First-principles data

Compound & Space group & experiment & Method & T$_{c}$ (aniso. Eliashberg) [K] \\
\hline
Heusler Ga$_{2}$RhLi & - & superconducting temperature = 2.4 K (by heat capacity and magnetic susceptibility, on a polycrystal) & anisotropic Eliashberg theory in PBEsol & 3.7 \\
Cr3Si-type Nb$_{3}$Sb & - & superconducting temperature = 0.2 K (A15) & anisotropic Eliashberg theory in PBEsol & 0.0 \\
NaCl-type ScC & - & - & anisotropic Eliashberg theory in PBEsol & 8.0 \\
Pt2NbAl & P63/mmc & - & anisotropic Eliashberg theory in PBEsol & 1.6 \\
monoclinic GaTl$_{3}$Ba$_{2}$ & Cm & - & anisotropic Eliashberg theory in PBEsol & 0.0 \\
Ti2AlSb3 & P-4m2 & - & anisotropic Eliashberg theory in PBEsol & 0.0 \\
tetragonal NbSiAs & P4/nmm & superconducting temperature = 8.2 K & anisotropic Eliashberg theory in PBEsol & 0.0 \\
monoclinic BeCu$_{2}$Li$_{3}$ & C2/m & - & anisotropic Eliashberg theory in PBEsol & 0.5 \\
rhombohedral RuTc$_{3}$Sc$_{2}$ & R-3m & - & anisotropic Eliashberg theory in PBEsol & 9.5 \\
tetragonal Ir$_{2}$SrGeAs & I4mm & - & anisotropic Eliashberg theory in PBEsol & 0.5 \\
hexagonal AgMoLi$_{2}$B$_{4}$ & P-6m2 & - & anisotropic Eliashberg theory in PBEsol & 1.8 \\
hexagonal Be$_{5}$Sc & P6/mmm & - & anisotropic Eliashberg theory in PBEsol & 0.0 \\